Simulation summary

Formula & Space group & Case & Theory & Remark & Result & observed \\
\hline
Zn2F3I & Cm & - & DD-RSH-CAM & - & computed smallest direct gap 6.515 eV & - \\
MgRhPdZn & F-43m & - & WC & - & volume 14.1 Å³ per atom & - \\
TiMoCu$_{6}$ & P4/mmm, no. 123 & - & PBEsol+DMFT & - & largest lasting moment of a d shell in the paramagnet 0.300 μB; largest instantaneous moment of a d shell 1.781 μB; mass enhancement of the quasiparticles 1.224 & - \\
Ca$_{4}$Au & Pm$\bar{3}$m, no. 221 & - & HSE06 & without LO-TO splitting & highest zone-center phonon 207 cm⁻¹ & - \\
PtCuAl$_{2}$ & Cmme, no. 67 & - & PET-MAD-S 1.6 (machine-learned potential) & - & shear modulus (Hill average) 29.12 GPa; Young's modulus (Hill average) 81.71 GPa; Poisson's ratio (Hill average) 0.403; longitudinal speed of sound in a polycrystal 4.361 km/s; transverse speed of sound in a polycrystal 1.757 km/s; elastic Debye temperature 247.2 K & - \\
Ba$_{2}$CaO$_{3}$ & Immm, no. 71 & - & DSH & - & computed smallest direct gap 4.739 eV & - \\
WMoSi4 & P4/nmm & - & r2SCAN & - & density of states within about 0.4 eV of the Fermi level 0.086 states/eV per atom & - \\
Li$_{2}$HgSnSeTe$_{3}$ & Cm, no. 8 & +0.8% [010] uniaxial strain & GW (G0W0@r²SCAN) & - & computed smallest direct gap 1.476 eV & - \\
K2MgSnS4 & I-42m & - & MACE-MPA-0 (machine-learned potential) & without LO-TO splitting & highest zone-center phonon 342 cm⁻¹ & - \\
Al4PAsSb2 & R3m & - & PET-MAD-S 1.6 (machine-learned potential) & - & shear modulus (Hill average) 33.87 GPa; Young's modulus (Hill average) 85.67 GPa; elastic constant C11 108.2 GPa; elastic constant C12 38.25 GPa; elastic constant C13 32.00 GPa; elastic constant C33 125.7 GPa & - \\
Pt2Mo-type MoNi$_{2}$ & - & - & HSE06 & - & formation energy 0.06 eV per atom & - \\
Ca$_{4}$H$_{7}$F & P$\bar{4}$3m, no. 215 & - & MS2 & - & volume 13.3 Å³ per atom & - \\
ScI$_{3}$ & R$\bar{3}$, no. 148 & +3% biaxial strain parallel to (0001) & HSE06+D3 & without LO-TO splitting & highest zone-center phonon 250 cm⁻¹ & - \\
Li$_{5}$Cu & P4/mmm, no. 123 & fixed Ag$_{5}$Cu cell & PBEsol & - & computed band gap 0.00 eV & - \\
PtPd2 & I4/mmm & - & r2SCAN & - & lattice constant a 2.771 Å; lattice constant c 11.78 Å; density 14.99 g/cm³; mean distance to the nearest neighbour 2.769 Å & - \\
VNi$_{2}$Si$_{2}$ & I4/mmm, no. 139 & - & PBEsol & - & elastic constant C44 64.53 GPa; largest spin moment on one atom 0.761 μB & - \\
AgTi$_{4}$ & I4/mmm, no. 139 & +3% [100]/[001] shear strain & r²SCAN-L & - & density of states within about 0.2 eV of the Fermi level 1.293 states/eV per atom; energy relative to the unstrained cell 3.233 meV/atom; shear stress 2.080 GPa & - \\
MgHg$_{2}$Zn$_{3}$S$_{6}$ & P3m1, no. 156 & at p = 0.5 GPa & r2SCAN & - & volume 21.9 Å³ per atom & - \\
ordered In$_{0.8}$Ga$_{0.2}$P$_{0.2}$As$_{0.8}$ & Imm2, no. 44 & - & r2SCAN & without LO-TO splitting & highest zone-center phonon 318 cm⁻¹ & - \\
FrRb2TaO4 & I-42m & +1% biaxial strain in the (001) plane & PBEsol & - & volume 23.5 Å³ per atom & - \\
Cd$_{2}$LaZn$_{3}$ & P6/mmm, no. 191 & - & MS2 & doubtful: it includes the strain energy of another functional's geometry & formation energy -0.23 eV per atom & - \\
RuB & P-6m2 & - & r2SCAN & - & elastic constant C13 167.2 GPa; elastic constant C33 761.0 GPa; elastic constant C44 169.1 GPa; Poisson's ratio (Hill average) 0.252; longitudinal speed of sound in a polycrystal 7.941 km/s; transverse speed of sound in a polycrystal 4.572 km/s & - \\
chalcopyrite LiGaSe$_{2}$ & - & - & HISS & - & computed smallest direct gap 3.600 eV & band gap = 3.4 eV (powder, optical band gap) \\
MgLuYAl & F$\bar{4}$3m, no. 216 & - & N12-SX & - & volume 23.9 Å³ per atom & - \\